formula	space group	case	functional	remark	result	experiment
Ta3Ir5	Cmmm	-	r²SCAN+rVV10	-	mass density 20.41 g cm⁻³; energy above the lowest-energy combination of other phases 50 meV atom⁻¹; cohesive energy of the solid 8.53 eV per atom; density of states at the Fermi level 0.53 per eV per atom	-
ordered SrSe₀.₇₅S₀.₂₅	R3̄m	-	HSE06	-	calculated energy gap 3.09 eV	-
Ca₂Ti₃O₈ (calcium titanium oxide)	C2/m	(311̄) surface plane	r²SCAN+U	-	ionisation energy 6.87 eV	-
chalcopyrite ZnGeAs₂	I4̄2d	-	r²SCAN+rVV10	-	V/N 22.3 Å³/atom	volume = 22.40 Å³/atom (diffraction)
In3PS3	Cm	-	r²SCAN+rVV10	-	G 17.5 GPa; Young's modulus 45.1 GPa	-
LiNb₈O₁₀ (lithium niobium oxide)	I4₁/amd	-	r²SCAN+DMFT at 600 K with no U on the anions, paramagnetic, from the conductivity under 0.5 eV	-	DMFT plasma frequency from the optical conductivity below 0.5 eV 2.46 eV	-
(112) AgCu₂AsTe₄ surface	I4̄	-	r²SCAN	-	surface energy per unit area 0.28 J m⁻²	-
BaPd₂S₄ (barium palladium sulfide)	P2₁/m	(101) surface plane	r²SCAN	-	surface energy per unit area 0.33 J m⁻²	-
Sm₂MnRhO₆ (samarium manganese rhodium oxide)	P2₁/c	-	r²SCAN	-	V/N 11.7 Å³/atom	-
Al₄SiC₄	P6₃mc	-	AMSET without the carriers' screening of phonons (r²SCAN's bands fitted to HSE06's, with spin-orbit coupling)	-	POP share of the total hole scattering rate at 900 K (pure crystal) 87 %; p-type power factor anisotropy at 900 K (AMSET, best-axis peak over worst-axis value at the same doping) 9.4; maximum p-type power factor along the best axis at 900 K from AMSET 17.4 μW/(cm K²); AMSET electrical conductivity at 900 K for a hole concentration of 10¹⁹ cm⁻³ 5 S/cm; μp from AMSET at 900 K and 10¹⁹ holes/cm³ 3 cm²/(V s)	-
Mg₂ZnAs₂ (magnesium zinc arsenide)	P3m1	temperature: 900, bands: hse06, carriers: holes, doping: 19	strained cells' levels (r²SCAN, without spin-orbit coupling)	-	hole deformation potential 3.2 eV	-
Mo-Tc compound Mo₇Tc	P4/mmm	(103) surface plane	r²SCAN	-	surface energy per unit area 3.19 J m⁻²	-
BiCdO₂Cl	P2₁/m	-	an optimally tuned hybrid with spin-orbit coupling	-	calculated energy gap 4.52 eV	-
(110) MoSi2-type Hf₂Cu surface	-	-	r²SCAN	-	work function 3.98 eV	-
Mg2ZnTe3	Cmc21	temperature: 300	Boltzmann equation in r²SCAN	-	average lattice thermal conductivity at 300 K (r2SCAN) 9.7 W/(m K); lattice contribution to the thermal conductivity along the least conducting axis at 300 K, calculated by solving the BTE with the r²SCAN functional 8.80 W/(m K); ratio of κL in the most conductive direction to that in the least conductive at 300 K (Boltzmann transport, r²SCAN) 1.21; average phonon broadening relative to mode frequency at 300 K from the BTE with the r2SCAN functional 1.00 %; fractional contribution of intermode tunnelling to κph at T = 300 K from the phonon Boltzmann equation in r2SCAN 1.00 %	-
Na₂US₃ (sodium uranium sulfide)	C2/m	-	r²SCAN	-	V/N 23.2 Å³/atom	-
wurtzite GaAs	P6₃mc	-	G0W0 with spin-orbit coupling	-	calculated energy gap 1.44 eV	GaAs (sphalerite, F-43m): band gap = 1.42 eV (298 K)
Mg-Pd-In compound MgPd₂In₄	P4/mmm	-	r²SCAN	-	G 28 GPa; Young's modulus 77 GPa	-
zinc-blende ZnS	F-43m	wavelength: 193	HSE06 with independent particles	-	α_HSE06(193 nm) 58.97 per μm; HSE06 high-frequency dielectric constant in the independent-particle approximation 4.96; Abbe number from the HSE06 band structure 20.7	electronic permittivity = 5 (zincblende)
Cu2ZnSiSeS3	Cm	-	r²SCAN	-	electronic part of the relative permittivity at the r²SCAN level 7.12	-
WMoO4	Cmmm	-	r²SCAN+U	without scattering by spins	r2SCAN+U phonon thermal conductivity in the a direction at 300 K from Boltzmann transport theory 25.72 W/(m K); b-axis κL at 300 K from the phonon BTE with r2SCAN+U 27.41 W/(m K); c-axis lattice thermal conductivity at 300 K from the Boltzmann transport equation with r2SCAN+U 66.48 W/(m K); lattice thermal conductivity along the most conductive direction at 300 K (BTE, r2SCAN+U) 66.48 W/(m K); orientation-averaged κph at 300 K with all elements monoisotopic (Boltzmann transport, r2SCAN with a Hubbard U correction) 41.15 W/(m K)	-
Ba₄LaO₅ (barium lanthanum oxide)	I4	-	r²SCAN	-	e-ph-limited resistivity at 300 K, minimised over current direction 43.13 μΩ·cm	-
Sr₂In₂S₅ (strontium indium sulfide)	P3̄m1	-	r²SCAN+rVV10	-	G 16 GPa; Young's modulus 42 GPa	-
Sc₂Se₂S	Fddd	temperature: 300	r²SCAN	-	highest principal lattice thermal conductivity (LTC) at 300 K from an r2SCAN phonon BTE calculation 4.44 W/(m K); Tr(κL)/3 of the isotopically pure material at 300 K (BTE, r2SCAN functional) 4.28 W/(m K); four-phonon contribution to the total scattering rate of heat-carrying phonons at 300 K (BTE, r2SCAN) 3.9 %; κ-weighted median phonon MFP (r2SCAN, BTE, 300 K) 48.8 nm; r2SCAN phonon thermal conductivity in the a direction at 300 K from Boltzmann transport theory 4.22 W/(m K); component of the lattice thermal conductivity tensor along b at 300 K (DFT-r2SCAN, BTE) 4.44 W/(m K)	-